Computed values

We ran HISS on Hf3O (P6322) and found that its density of states within about 0.2 eV of the Fermi energy is 0.359 states/eV per atom.
When a (110) film of CoPt5 (about 8 Å thick ({100} on the underlying cubic axes), with Ni for the outermost Co) is calculated with PBEsol, the mean nearest-neighbour (NN) spacing is 2.624 Å, the thickness t measured between outermost atomic centres is 5.744 Å and the distance from a substituent to the closest unsubstituted atom of the slab is 2.506 Å.
When the (1 0 1) facet of GdNbO$_{4}$ (No. 88) (14.2 Å film) is calculated with r2SCAN, the largest on-site spin moment is 6.937 μB.
We ran PET-OMat-S (machine-learned potential) on Mg7PbGe4 (Cm) (far pair) (remark: doubtful: the cells may differ in a second way, such as a distortion that only some of them made, so their differences needn't come from the stated change) and found that its pair binding energy (negative = bound) is -1.003 eV.
We ran BEEF-vdW on the (100) surface of CdHg4S2Se3 (Imm2) (8.5 Å film) and found that its ionisation energy is 5.74 eV.
We ran HSE06 on cubic BaFeO$_{3}$ (No. 221) and found that its atomic volume is 12.2 Å^3/atom. As measured, BaFeO3 (R3m) has a volume of 13.08 Å³/atom (293 K, diffraction).
We ran PET-MAD-S 1.6 (machine-learned potential) on HfRh$_{3}$Ge$_{2}$ (No. 194) and found that its isotropic shear modulus μ (Hill approximation) is 68.10 GPa, its VRH Young's modulus is 181.6 GPa, its single-crystal elastic constant C11 is 282.3 GPa, its single-crystal elastic constant C12 is 172.7 GPa, its single-crystal elastic constant C13 is 113.4 GPa and its single-crystal elastic constant C33 is 276.9 GPa.
We ran HSE06 on CrPS3Te (C2/m) and found that its reciprocal of the direction-averaged inverse hole effective mass is 0.793 m0 and its largest on-site spin moment is 3.001 μB.